Simulation summary

Formula & Symmetry & Case & Method & Remark & Result & experiment \\
\hline
orthorhombic Rh$_{3}$CuAl$_{4}$ & Pmmm & neutral missing Al atom ($\mathrm{v_{Al}}$) (next to 8 Rh), 32 atoms/cell & r2SCAN+SOC & - & density of states N(E) averaged over approximately E$_{F}$ ± 0.4 eV 0.365 states/eV per atom & - \\
Ti$_{2}$ZnN MAX phase & - & Nb on the Ti site ($\mathrm{Nb_{Ti}}$), on 1 of 16 sublattice sites & PBEsol & - & density of states N(E) averaged over approximately E$_{F}$ ± 0.4 eV 0.539 states/eV per atom & - \\
(10$\bar{1}$1) rhombohedral W$_{7}$Cr$_{6}$ surface & R$\bar{3}$m & 4.1 Å thick layer & r2SCAN & - & E$_{vac}$ − E$_{F}$ 4.4 eV & - \\
chalcopyrite MgSiP$_{2}$ & - & - & PET-OMat-S+D3(BJ) (machine-learned potential) & - & formation energy from the elements -0.4 eV atom⁻¹ & - \\
(1 0 0) tetragonal NaLi$_{2}$CrO$_{4}$ surface & I$\bar{4}$2m & 12.5 Å thick layer & HISS & - & computed band gap 2.9 eV & - \\
K2NaNbO4 & I-4 & - & optB88-vdW & - & computed widest gap in the density of states around E$_{F}$ 3.959 eV; computed ε(lowest unoccupied) − ε(highest occupied) 3.959 eV & - \\
VRuCoSi3 & R3m & neutral H interstitial, 24-atom cell & r2SCAN & - & maximum displacement of a host atom from its unrelaxed position 0.147 Å & - \\
monoclinic PtSSe & Pm & isolated sheet, 1L nanosheet & rev-vdW-DF2 & - & electron affinity (EA) 4.5 eV & - \\
rhombohedral Ba$_{3}$Fe$_{2}$O$_{8}$ & R$\bar{3}$m & - & HSE06 & - & maximum site-projected spin moment 2.680 Bohr magnetons & - \\
trigonal HfV$_{8}$Mo$_{3}$ & P3m1 & - & PET-OMat-S (machine-learned potential) & - & bulk elastic modulus 184 GPa & - \\
In6N2P3As & Cm & neutral P vacancy (site 1 of 2), 36-atom cell, from the pure elements & PBEsol+D3(BJ) & doubtful: it includes the strain energy of another functional's geometry & E$_{f}$ 1.7 eV & - \\
(1 0 0) orthorhombic CaNi$_{2}$P$_{4}$ surface & Fddd & 6.4 Å thick layer & r2SCAN+rVV10 & - & E$_{vac}$ − E$_{F}$ 4.4 eV & - \\
Zr5InPb3 & P63/mcm & Cd substituting for In, 1 in 4 & SOGGA & - & density of states N(E) averaged over approximately E$_{F}$ ± 0.4 eV 0.686 states/eV per atom & - \\
trigonal Ba$_{3}$SrTa$_{2}$O$_{9}$ & P$\bar{3}$m1 & - & r2SCAN & - & a 5.962 Å; unit-cell edge length c 7.572 Å & a = 5.95, c = 7.47 Å (powder) \\
monoclinic Bi$_{4}$Te$_{4}$SO & P2/m & - & rev-vdW-DF2 & doubtful: the gap is so narrow that the bands may be inverted & orientationally averaged effective hole mass (harmonic average) 0.097 m_e & - \\
RuAl5 & I4/mcm & neutral Al interstitial, 24-atom cell, Ru-rich & MS-B86bl & - & E$_{f}$ 1.4 eV & - \\
trigonal Hf$_{3}$Zr$_{3}$PdSb$_{2}$ & P31m & neutral missing Hf atom ($\mathrm{v_{Hf}}$), 27 atoms/cell & r2SCAN+rVV10 & - & density of states N(E) averaged over approximately E$_{F}$ ± 0.4 eV 0.715 states/eV per atom & - \\
orthorhombic W$_{3}$Mo$_{2}$Ni & Amm2 & - & EAM (force field) & - & lowest optical phonon frequency at Γ (imaginary shown as negative) 113.3 cm-1 & - \\
(1 0 0) tetragonal TaRuCu$_{2}$ surface & I4/mmm & 9.1 Å thick layer & PBEsol & - & E$_{vac}$ − E$_{F}$ 4.6 eV & - \\
monoclinic TiMo$_{3}$S$_{7}$Se & Pm & neutral missing Mo atom ($\mathrm{v_{Mo}}$) (next to 4 S and 2 Se), relative to the pure elements, supercell of 24 atoms & r2SCAN & doubtful: it includes the strain energy of another functional's geometry & E$_{f}$ 5.8 eV & - \\
monoclinic ScCu$_{2}$O$_{4}$ & C2/c & La on the Sc site ($\mathrm{La_{Sc}}$), on 1 of 4 sublattice sites & HSE06 & - & substitution energy E$_{sub}$ 0.1 eV & - \\
Na2MnH6 & Fm-3m & - & vdW-DF-cx+SOC & doubtful & effective mass of electrons 1.85 m_e & - \\
orthorhombic La$_{2}$Cu$_{2}$O$_{5}$ & Pbam & Co on the Cu site ($\mathrm{Co_{Cu}}$), on 1 of 8 sublattice sites & PBEsol & doubtful: the cells may be in different spin or electronic states, so their differences needn't come from the stated change & substitution energy E$_{sub}$ -0.4 eV & - \\
(0 0 1) monoclinic KFeCl$_{4}$ surface & P2$_{1}$/c & 14.6 Å thick layer & HSE06 & - & computed band gap 3.6 eV & - \\
monoclinic Pd$_{8}$Sn$_{3}$Pb & Pm & - & WC & - & density of states N(E) averaged over approximately E$_{F}$ ± 0.4 eV 0.369 states/eV per atom & - \\
tetragonal VRuMo$_{2}$O$_{10}$ & P4 & neutral missing O atom ($\mathrm{Va_{O}}$) (next to 2 Ru), relative to the pure elements, supercell of 28 atoms & r2SCAN & doubtful & E$_{f}$ 3.7 eV & - \\
(10$\bar{1}$0) trigonal AlSnO$_{3}$ surface & P$\bar{3}$1m & 8.6 Å thick layer & HSE06 & - & computed minimum vertical band gap 3.562 eV & - \\
(1 0 0) monoclinic Fe$_{3}$Pt$_{4}$Ni$_{2}$ surface & C2/m & 3.9 Å thick layer & r2SCAN & - & density of states N(E) averaged over approximately E$_{F}$ ± 0.2 eV 0.690 states/eV per atom; degree of spin polarisation around E$_{F}$ -57.20 % & - \\
tetragonal ZrTiZnGa & I$\bar{4}$m2 & - & optB88-vdW & - & density of states N(E) averaged over approximately E$_{F}$ ± 0.4 eV 0.782 states/eV per atom & - \\
WMoGeSi3 & Cmcm & - & PBEsol & - & volume 14 Å³/atom & - \\
RhCo4Pt3 & C2/m & - & GAM & doubtful: it includes the strain energy of another functional's geometry & formation energy from the elements 0.0 eV atom⁻¹ & - \\
monoclinic Ti$_{4}$NbMoSi$_{2}$ & Pm & - & r2SCAN & - & computed band gap 0.0 eV & - \\